DFT (LDA) gives lithium orthovanadate (P2/c) (remark: doubtful: it includes the strain energy of another functional's geometry) a ΔH$_f$ of -2.69 eV/atom.
DFT-PBEsol predicts that KHfBr$_2$Cl (Cmcm) has a ΔH$_f$ of -1.43 eV/atom.
DFT (r2SCAN) predicts that La$_5$TlSe$_4$ (I4/m) has a ΔH$_f$ of -1.93 eV/atom.
DFT-PBEsol predicts that ordered Zr$_{0.5}$Ti$_{0.5}$O$_2$ (P2/c) has a ΔH$_f$ of -3.36 eV/atom. In experiments on ZrTiO4 (orthorhombic alpha-PbO2 type, disordered, Pbcn), the formation enthalpy is -2015 kJ/mol (powder, 298 K, oxide-melt solution calorimetry with tabulated oxide enthalpies).
hybrid DFT (HSE06) predicts that BaIr$_2$B$_2$ (I4/mmm) (remark: doubtful: it includes the strain energy of another functional's geometry) has a ΔH$_f$ of -0.61 eV/atom.
MACE-MPA-0+D3(BJ) (machine-learned potential) predicts that TiSnSe$_4$ (P2/c) has a ΔH$_f$ of -0.73 eV/atom.
hybrid DFT (HSE06) gives Pd2AuCu3 (P4/mmm) (remark: doubtful: it includes the strain energy of another functional's geometry) a ΔH$_f$ of -0.20 eV/atom.
MS1 predicts that In$_3$B$_2$PAs$_4$ (Imm2) (remark: doubtful: it includes the strain energy of another functional's geometry) has a ΔH$_f$ of 0.12 eV/atom.
hybrid DFT (HSE06) predicts that Zr$_7$TaC$_4$ (P3m1) has a ΔH$_f$ of -0.71 eV/atom.
PET-OMat-S (machine-learned potential) predicts that SrInAlS$_4$ (P4/nbm) has a ΔH$_f$ of -1.27 eV/atom.
SG4 predicts that RaGaAs (P3m1) (remark: doubtful: it includes the strain energy of another functional's geometry) has a ΔH$_f$ of -0.60 eV/atom.
hybrid DFT (HSE06) predicts that YPd$_2$Ge$_2$ (I4/mmm) (remark: doubtful: it includes the strain energy of another functional's geometry) has a ΔH$_f$ of -0.96 eV/atom.